1. LiNbIrTl (space group F-43m): r²SCAN average volume per atom 16.2 Å3/atom
2. Zr3SiO8 (space group I-42m): r²SCAN average volume per atom 10.7 Å3/atom
3. ordered Ti0.25Zr0.75S0.25Se1.75 (space group P3m1), under biaxial strain of +0.5% in the (0001) plane: HSE06+D3 average volume per atom 24.9 Å3/atom
4. FeSi-type ruthenium monosilicide: HISS average volume per atom 12.7 Å3/atom
5. Y2CuAl (space group P4/mmm): LDA average volume per atom 20.7 Å3/atom
6. ZrNi4Cu (space group F-43m): LDA average volume per atom 11.8 Å3/atom
7. BeCu2SnSe2S2 (space group C2): SevenNet-0 (machine-learned potential) average volume per atom 20.3 Å3/atom
8. ordered In0.5Al0.5P0.25As0.75 (space group P-4m2): LAK average volume per atom 25.8 Å3/atom
9. In2Te3 (space group I41md): r²SCAN average volume per atom 42.4 Å3/atom [experiment: In2Te3 (F-43m): volume = 35.18 Å³/atom (diffraction)]
10. Zr3Mo (space group P4/nmm): HSE average volume per atom 21.1 Å3/atom
11. HgPb2ZnTe4 (space group C2/m): SOGGA average volume per atom 28.3 Å3/atom
12. Ta8Ni3C (space group P422): r²SCAN average volume per atom 14.8 Å3/atom
13. ordered Hf0.5Zr0.5TaSi (space group I4mm): r²SCAN+SOC average volume per atom 17.9 Å3/atom
14. Cd2HfZn3 (space group P4/mmm): HSE average volume per atom 18.3 Å3/atom
15. Ba2MgAs2 (space group Cmc21): LDA average volume per atom 30.9 Å3/atom
16. PtTeSe (space group P3m1): PET-OMAD-S (machine-learned potential) (remark: doubtful: it relaxed to a cell whose proportions differ from the given one's by over 8%) average volume per atom 22.0 Å3/atom
17. ZrVAs (space group Fmmm): HSE average volume per atom 16.4 Å3/atom
18. InBi2Te (space group P-1): GGA-PBEsol average volume per atom 32.3 Å3/atom
19. CsZnTlF4 (space group I4mm): r²SCAN+SOC average volume per atom 18.2 Å3/atom
20. TaV2C (space group Cmcm): r²SCAN average volume per atom 11.8 Å3/atom
21. zinc-blende beryllium monosulfide: MACE-MPA-0+D3(BJ) (machine-learned potential) average volume per atom 13.9 Å3/atom
22. YTi2Al6 (space group P6/mmm): r²SCAN+SOC average volume per atom 17.5 Å3/atom
23. zinc-blende cadmium(II) selenide: Stillinger-Weber (force field) average volume per atom 27.7 Å3/atom [experiment: CdSe (P63mc): volume = 28.05 Å³/atom (diffraction)]
24. WZrTa2Ge2 (space group I4mm): GGA-PBEsol average volume per atom 17.2 Å3/atom